Simulation summary

## beta-ZrSi [Cmcm], (111) surface
DFT (PBE) results
work function: 4.1 eV

## ZnWO4 [I-4]
rev-vdW-DF2 results
volume: 24 Å³/atom
experiment: ZnWO4 (P2/c): volume 11.07 Å³/atom (293 K, diffraction)

## chalcopyrite AgInS2 [No. 122]
DFT (r2SCAN) results
density: 4.84 g/cm³
energy above competing phases: -31 meV/atom
cohesive energy: 3.37 eV/atom
experiment: density 5 g/cm³ (chalcopyrite, X-ray)

## Nd3YTi4O14 (neodymium yttrium titanium oxide) [No. 166]
DFT (r2SCAN) results
bulk modulus: 199 GPa